neodymium telluride NdTe5 (Pnma, #62)
functional: r²SCAN+D4
K_0: 26 GPa

Ca3MnNi4O32S8 (C2/m, #12)
functional: r²SCAN+U
K_0: 72 GPa

magnesium gold titanium oxide Mg4AuTi5O16 (P1, #1)
functional: r2SCAN
K_0: 126 GPa

gadolinium manganese oxide GdMnO3 (Pnma, #62)
functional: r²SCAN+U
K_0: 165 GPa
expt.: bulk modulus = 175 GPa (orthorhombic perovskite, 300 K, synchrotron powder XRD in DAC)

SrPdIn2 (Cmcm)
functional: r2SCAN
K_0: 52 GPa

titanium oxide Ti8O (P-3m1, #164)
functional: r2SCAN
K_0: 132 GPa

Mn-Cu compound MnCu8 (I4/mmm, #139)
functional: r2SCAN
K_0: 151 GPa

scandium hafnium nitride ScHf3N4 (Pm-3m, #221)
functional: PBEsol
K_0: 270 GPa

HfZr (P4/mmm)
functional: r2SCAN
K_0: 96 GPa

cubic AlN (F-43m, #216)
functional: r²SCAN+rVV10
K_0: 212 GPa
expt.: AlN (wurtzite, P63mc): bulk modulus = 209 GPa (ultrasonics)

Nb-Ru-Pd compound Nb6RuPd (Pm-3, #200)
functional: r2SCAN
K_0: 208 GPa

Mn-Al compound Mn2Al3 (P4_132, #213)
functional: r2SCAN
K_0: 85 GPa